Crystal, Space group, System, Theory, Volume [Å³ per atom], observed
Zr2Te3, "R-3, No. 148", "ε_[0001] = +1%, uniaxial", MACE-MPA-0 (machine-learned potential), 28.8, -
RuIrSi4, R-3m, -, PBEsol, 15.0, -
GeVCSn, "R3m, No. 160", pressure: 2 GPa, rev-vdW-DF2, 17.4, -
LuTaO4, P2/c, -, PBE, 12.6, volume = 11.92 Å³/atom (diffraction)
PtRu5, "P-3m1, No. 164", -, PBEsol, 13.6, -
YHg, "Pm-3m, No. 221", -, PBE, 26.0, volume = 24.92 Å³/atom (diffraction)
CrPCl, "P-6m2, No. 187", -, rev-vdW-DF2, 20.1, -
BaCa3O4, "C2/m, No. 12", -, PBE, 16.1, -
NaBiO2, P4mm, -, PBE, 16.9, NaBiO2 (C2/c): volume = 15.60 Å³/atom (diffraction)
Ca4GeN4, "P21/c, No. 14", ε_biax = +1.5% in the (010) plane, r2SCAN, 15.7, -
boron monoarsenide (BAs), "P63/mmc, No. 194", -, LDA, 17.6, BAs (F-43m): volume = 13.63 Å³/atom (diffraction)
bismuth antimonide (BiSb), "Fm-3m, No. 225", -, LDA, 30.7, -
rutile iridium(IV) oxide, -, ε_biax = -1.5% in the (001) plane, vdW-DF-C09, 10.4, unstrained IrO2 (P42/mnm): volume = 10.68 Å³/atom (diffraction)
TaPI, "P3m1, No. 156", -, r²SCAN+D3(BJ), 23.4, -
KMgLaTeO6, "F-43m, No. 216", -, r2SCAN, 12.3, -
NaBiSe2, Fd-3m, -, PBE, 27.5, -
Pb2ZrRuO6, "Fm-3m, No. 225", -, SevenNet-0 (machine-learned potential), 13.7, -
MgZnO2, "I-42d, No. 122", ε_biax = +1% in the (100) plane, MACE-MPA-0 (machine-learned potential), 12.3, -
Ag5Pb2O6, "P-31m, No. 162", -, r2SCAN, 15.3, volume = 15.13 Å³/atom (diffraction)
ZrW4Ti3Si8, "Pm, No. 6", "ε_[100] = -0.75%, uniaxial", PBE, 14.9, -
LiHfZr2, "Pmm2, No. 25", pressure: 3 GPa, CHGNet 0.3.0 (machine-learned potential), 20.9, -
LaRhGe3, "I4mm, No. 107", -, PBEsol, 19.4, -
InGaTe3, "P63/mmc, No. 194", -, PBE, 33.2, -
Ge3As4, "P63/m, No. 176", -, PET-OMat-S (machine-learned potential), 27.6, -
W4Se7Te, "P3m1, No. 156", ε_biax = -1.5% in the (0001) plane, GFN1-xTB (tight binding), 18.4, -
Zn3HgTe4, "Amm2, No. 38", Ima2 ordered phase, PBEsol, 29.5, -
TiTaNbCo9, "P4mm, No. 99", ε_biax = +1.6% in the (001) plane, PBEsol, 11.5, -
indium trifluoride (InF3), "Pm-3m, No. 221", -, LDA, 17.1, InF3 (R-3c): volume = 15.19 Å³/atom (diffraction)
EuCd2As2, "P-3m1, No. 164", -, PET-OMat-S (machine-learned potential), 25.6, -
CuPt-ordered In2AsSb, -, -, PBEsol, 31.4, -
ZrNb4C2N3, "R3m, No. 160", -, PBEsol, 11.0, -
CuZn2Te3, "P3m1, No. 156", pressure: 2 GPa, PBE, 26.9, -